MgCr2S4 (Fd-3m): calculated and measured properties

Lattice constant a
- expt.: 10.143 Å (powder)
- expt.: 10.09 Å (powder XRD)
- calculated, r2SCAN meta-GGA: 10.17 Å